Computed values

TiSiO4 in Cmmm; LDA; conduction-band effective mass 0.83 m_e
tetragonal SrTiO3; rigid-ion Morse (force field) (remark: doubtful); volume 12.1 Å3/atom; vs experimental value: volume 11.84 Å³/atom (diffraction)
RhAsSe in P213, -0.75% biaxial strain in the (111) plane; HSE06; theoretical band gap E_g 1.50 eV
CdHe2HfF6 in #225; PBEsol (remark: doubtful: two programs disagree under PBEsol; without LO-TO splitting); highest optical phonon frequency at Γ 656 cm⁻¹
SnBrI3 in #4; LDA (remark: without LO-TO splitting); highest optical phonon frequency at Γ 244 cm⁻¹
CdZn4S3Te2 in R3m; GW (G0W0 from r2SCAN); theoretical band gap E_g 1.48 eV
AcSCl in F-43m, +1% biaxial strain in the (111) plane; r2SCAN+D4 (remark: without LO-TO splitting); highest optical phonon frequency at Γ 223 cm⁻¹
HfSi in #225; r2SCAN+SOC; theoretical band gap E_g 0.00 eV
Bi3SbSe2Te4 in R3m, +1.5% uniaxial strain along [1-100], other dimensions held; PET-OMat-S+D3(BJ) (machine-learned potential); lowest zone-centre optic mode frequency (negative when imaginary) 16.80 cm⁻¹
Fr2LuAgBr6 in Fm-3m, +0.75% uniaxial strain along [110]; r2SCAN+D3(BJ)-ATM; volume 34.8 Å3/atom
HfNi2P2 in #164; MACE-MPA-0 (machine-learned potential); volume 14.4 Å3/atom
Ca3NF3 in #221; r2SCAN; conduction-band effective mass 0.49 m_e